DFT results

HSE run on La2HfO4Cl2 [I4/mmm] finished: volume = 17.5 Å³ per atom
r²SCAN run on monoclinic Ba1 O5 Yb4 [C2/m, monoclinic] finished: volume = 14.9 Å³ per atom
GGA-PBE run on CeScO3 [Pnma] finished: volume = 13.3 Å³ per atom
r2SCAN+rVV10 run on CsMnTiSe3 [Cmcm] finished: volume = 26.4 Å³ per atom
r2SCAN+rVV10 run on orthorhombic I3 Sb1 [Pnma, orthorhombic] finished: volume = 42.0 Å³ per atom [measured: I3 Sb1 (R-3): volume = 42.20 Å³/atom (diffraction)]
r2SCAN+rVV10 run on orthorhombic Li2 O2 Pd1 [Immm, orthorhombic] finished: volume = 10.2 Å³ per atom [measured: volume = 10.41 Å³/atom (diffraction)]
r²SCAN run on hexagonal Ag1 Ba3 [P6₃/mmc, hexagonal] finished: volume = 56.3 Å³ per atom
GGA-PBE run on orthorhombic P1 Ta1 Ti1 [Pnma, orthorhombic] finished: volume = 15.5 Å³ per atom
GGA-PBE run on cubic perovskite SrHfO₃ finished: volume = 14.3 Å³ per atom
r2SCAN+rVV10 run on monoclinic Al1 C2 Na1 O6 [C2/c, monoclinic] finished: volume = 9.7 Å³ per atom
r²SCAN run on tetragonal Ba1 Bi1 F5 [P4/nmm, tetragonal] finished: volume = 15.2 Å³ per atom
r²SCAN run on rhombohedral Pt3 Ru3 U2 [R3̄m, rhombohedral] finished: volume = 16.6 Å³ per atom